Simulation summary

- Pt$_6$In$_2$N (Fm$\bar{3}$m, No. 225): HSE06 hybrid DFT mean atomic volume 15.5 Å³ per atom
- wurtzite BP (P63mc): WC mean atomic volume 11.8 Å³ per atom; vs measured: BP (F-43m): volume 11.77 Å³/atom (diffraction)
- RbKInF$_5$ (Pmmm, No. 47): r²SCAN+D3(BJ)-ATM mean atomic volume 19.8 Å³ per atom
- InGaN2 (R-3m): N12 mean atomic volume 10.8 Å³ per atom
- YCoSi (P4/nmm, No. 129): DFT (PBEsol) mean atomic volume 16.8 Å³ per atom
- CsRb$_2$AuF$_4$ (Imm2, No. 44): PBE0 mean atomic volume 22.9 Å³ per atom
- rock-salt BaO (Fm-3m), -0.5% biaxial strain in the (110) plane: rigid-ion Morse (force field) mean atomic volume 20.7 Å³ per atom
- KLiSO4 (F-43m): SevenNet-0 (machine-learned potential) mean atomic volume 16.6 Å³ per atom; vs measured: KLiSO4 (P63): volume 14.12 Å³/atom (diffraction)
- Ta$_5$NbC$_2$N$_4$ (Amm2, No. 38): DFT (PBEsol) mean atomic volume 11.5 Å³ per atom
- MgAuPtAl (F$\bar{4}$3m, No. 216): r2SCAN meta-GGA mean atomic volume 15.7 Å³ per atom
- Nb4GaSi (I422): BEEF-vdW mean atomic volume 16.8 Å³ per atom
- ordered ZnS$_{0.75}$Te$_{0.25}$ (R3m, No. 160), -1.5% uniaxial strain along [0001]: Stillinger-Weber (force field) mean atomic volume 22.0 Å³ per atom
- dicobalt carbide (Pnnm, No. 58): MACE-MPA-0 (machine-learned potential) mean atomic volume 9.2 Å³ per atom; vs measured: volume 9.38 Å³/atom (diffraction)
- Nb$_2$PdSi$_2$ (Immm, No. 71), +1.5% uniaxial strain along [100]: DFT-LDA mean atomic volume 14.8 Å³ per atom
- MgZnSnO$_4$ (Imma, No. 74): PET-OMat-S+D3(BJ) (machine-learned potential) mean atomic volume 11.7 Å³ per atom
- ScBiS3 (R3c): HSE06 hybrid DFT mean atomic volume 24.0 Å³ per atom